KLa3Pd2Te3 [P-3m1]
functional: r²SCAN+rVV10
B0: 45 GPa

As₁₅Te₂S₁₆Br₁₅ [P1], (1 0 0)-oriented surface
functional: r²SCAN+rVV10
surface energy σ: 0.22 J/m²

SrCaNi₄ [F4̄3m], (3 1 1)-oriented surface
functional: r²SCAN
surface energy σ: 0.99 J/m²

Cs₂HgCl₄ [Pnma], (0 0 1)-oriented surface
functional: r²SCAN+rVV10
surface energy σ: 0.16 J/m²

Na₂Si₂O₅ [Pccn]
functional: HSE06
calculated electronic band gap: 6.35 eV

CuMgAsO₄ [Cmcm], Li_Mg center
functional: r²SCAN, against HSE06's band edges
acceptor transition level relative to the valence band maximum: 0.78 eV
deepest defect level measured from the nearest band edge: 0.78 eV

Na₈Au₂Te₅Cl₃₀ [P1̄]
functional: r²SCAN+rVV10
volume per atom: 26.7 Å³/atom

Cu₂ZnSnO₄ [P2/c]
functional: HSE06
volume per atom: 12.5 Å³/atom

ScCo₂Si₂ [P4/nmm]
functional: r²SCAN
density: 5.44 g cm⁻³
cohesion energy: 5.21 eV per atom
DOS(EF): 0.689 per eV per atom

Rb3KPd2Te2O10 [Pmmn]
functional: r²SCAN
⟨γ⟩_Wulff: 0.54 J/m²
Wulff area fraction of the main facet family: 41 %
flatness of the Wulff construction: 1.34
E_f of a 5 nm nanoparticle: -1.241 eV per atom

Ti3Al2N2 [R-3m]
functional: HSE06
calculated electronic band gap: 0.00 eV

SrAu5 [P6/mmm]
functional: r²SCAN
shear modulus G: 26 GPa
Young's modulus: 71 GPa

RaThSbS [P4/nmm], (0 0 1)-oriented surface
functional: r²SCAN+rVV10
surface energy σ: 0.38 J/m²

BaMg₂Sb₂ [P3̄m1]
functional: r²SCAN+rVV10
volume per atom: 32.1 Å³/atom
experiment: volume 31.92 Å³/atom (diffraction)

Ta₂WB₂ [Pmmn]
functional: r²SCAN
volume per atom: 12.2 Å³/atom

LuBi₃O₆ [P1̄]
functional: r²SCAN+U
enthalpy of formation: -1.95 eV per atom

PdPtIn2 [Fm-3m]
functional: r²SCAN
B0: 148 GPa

Li₃CuO₂ [Ibam]
functional: HSE06
calculated direct gap Eg^dir: 3.14 eV

B₃P [Pa3̄]
functional: r²SCAN
net magnetization: 0.00 Bohr magnetons per atom

Zn₈Ta₇O₂₄(PO₄) [Pm]
functional: r²SCANh
net magnetization: 0.00 Bohr magnetons per atom

NiSn [C2/m], (0 1 0)-oriented surface, without spin polarization
functional: r²SCAN
work function Φ: 4.58 eV

Ni₄GeSi₃ [P2₁/m], neutral V_Ni center, at the Ni-rich extreme
functional: r²SCAN
defect formation enthalpy ΔHf: 1.80 eV

Ca₂HfO₄ [Pbam], element: Hf
functional: r²SCAN, initial state alone
site-averaged Hf 4f7/2 BE (initial-state approximation): 11.86 eV
range of initial-state Hf 4f7/2 binding energies across sites: 0.00 eV

SnSi₂O₅ [Pnna], (0 1 0)-oriented surface
functional: r²SCAN
ionization potential (IP): 5.10 eV